Calculated properties

Crystal; Symmetry; System; Functional; Remark; Result; measured
ZrRh3B; Pm-3m; (210) surface; r²SCAN+rVV10; -; specific surface energy 2.69 J/m²; -
tetragonal CoIn3; P42/mnm; -; r²SCAN+rVV10; -; atomic volume 20.2 A^3/atom; volume = 20.68 Å³/atom (diffraction)
Sr2Pd2In; C2/c; -; r²SCAN+rVV10; metallic, and in good metals electrons carry most of the heat; "electronic thermal conductivity at 300 K from the Wiedemann–Franz law (r2SCAN) 27.00 W/m·K; Debye sound velocity 2.16 km s⁻¹; fastest elastic wave speed in any crystal direction 4.15 km s⁻¹; minimum sound velocity over all directions 1.73 km s⁻¹; polycrystalline specific acoustic impedance ρv_L 24.5 MRayl; κ_min (Cahill, 300 K) 0.47 W/m·K"; -
monoclinic AgAlTeS; Cc; -; HSE; -; "calculated smallest direct band-gap energy E_g,dir 2.41 eV; calculated band gap including spin-orbit coupling 2.34 eV; calculated density 4.75 g/cm³; formation energy ΔE_cp relative to the most competing phases 41 meV/atom"; -
Hg3BeS4; I-42m; -; r²SCAN+rVV10; -; "calculated density 6.95 g/cm³; formation energy ΔE_cp relative to the most competing phases 52 meV/atom; cohesive energy (E_coh) 2.74 eV/atom"; -
monoclinic Pb2Ti3O8; C2/m; -; HSE; -; magnetic moment 0.00 μ_B/atom; -
tetragonal Ru5ZnSn4; P4/mmm; -; r²SCAN; -; formation energy per atom -0.06 eV/atom; -
(21-31)-oriented rhombohedral Nb3Mo3SnSi surface; R3; -; r²SCAN; -; specific surface energy 2.45 J/m²; -
tusionite (MnSn(BO3)2); -; -; HSE; -; atomic volume 10.1 A^3/atom; volume = 10.15 Å³/atom (diffraction)
orthorhombic Na2MgBr4; Cmmm; -; r²SCAN+rVV10; -; B_0 19 GPa; -
triclinic BiRuO5; P1; -; r²SCAN+rVV10; -; magnetic moment 0.00 μ_B/atom; -
Li2B; Cmcm; -; r²SCAN; -; atomic volume 13.6 A^3/atom; -
(100)-oriented monoclinic K2Ti8O17 surface; C2/m; -; r²SCAN+U; -; ionization potential (IP) 6.58 eV; -
hexagonal Sr3Se2O9; P63/mmc; -; HSE; -; calculated smallest direct band-gap energy E_g,dir 3.95 eV; -
monoclinic Ag2InGaO4; P2/m; -; r²SCAN, averaged at 300 K, over all directions; -; mean hole effective mass m_h* 1.06 m_e; -
AgMgGaSe3; Cm; -; HSE; -; "calculated smallest direct band-gap energy E_g,dir 1.32 eV; calculated band gap including spin-orbit coupling 1.26 eV"; -
trigonal SrZn2N2; P-3m1; -; HSE; -; "N_v*K* for holes (HSE06) 2.3; HSE06 hole effective mass along the lightest direction 0.62 m_e; HSE06 hole effective mass along the heaviest direction 1.33 m_e; HSE06 minimum direct VB1–VB2 splitting near the VBM 0.00 eV; assured N_v*K* for holes (HSE06) 2.3; assured valence-band density of states effective mass at the HSE06 level 1.30 m_e"; -
(010)-oriented orthorhombic RuIrO4 surface; Cmmm; -; r²SCAN; -; work function 5.98 eV; -
HgZn2Te3; Cc; -; r²SCAN+rVV10; -; formation energy per atom -0.41 eV/atom; -
L12 NdPt3; -; -; DFT-LDA; -; "modulus of rigidity 76 GPa; E-modulus 201 GPa"; -
Mo5B3; I4/mcm; (102) surface; the study of adsorption in HSE06 (starting from r²SCAN's structures); -; hybrid-DFT (HSE06) adsorption energy for *H -1.128 eV; -
(10-1)-oriented monoclinic Nb7P4 surface; C2/m; -; r²SCAN; -; work function 4.17 eV; -
monoclinic V15RuP64; C2; -; r²SCAN; -; B_0 87 GPa; -
orthorhombic Sc2Pt3Si2; Pbam; -; r²SCAN; -; B_0 179 GPa; -
rhombohedral Ba24Bi15O60(NO4); R3m; -; HSE; -; calculated band-gap energy 2.08 eV; -
(11-20)-oriented rhombohedral Mg2Ir3Si surface; R-3m; -; r²SCAN; -; specific surface energy 1.79 J/m²; -
orthorhombic LaPd2Al10; Fmmm; -; MS2; -; atomic volume 17.1 A^3/atom; -
multilayer Ti3C2 MXene; -; -; r²SCAN; -; formation energy per atom -0.81 eV/atom; -
cubic Ta3Co3C; Fd-3m; -; r²SCAN; -; "highest magnetic moment on any atom 1.72 Bohr magnetons; magnetization 0.55 T; spin polarization ratio at the Fermi energy (absolute value) 0.00 %; energy advantage of parallel spin alignment over the best alternative arrangement 24 meV per magnetic atom"; -
monoclinic Fe3Pd4; C2/m; -; r²SCAN; -; magnetic moment 1.51 μ_B/atom; -
cubic Ti3GaN; Pm-3m; -; r²SCAN; -; magnetic moment 0.00 μ_B/atom; -
tetragonal RbAl2Ge2; I4/mmm; -; r²SCAN; -; atomic volume 25.6 A^3/atom; -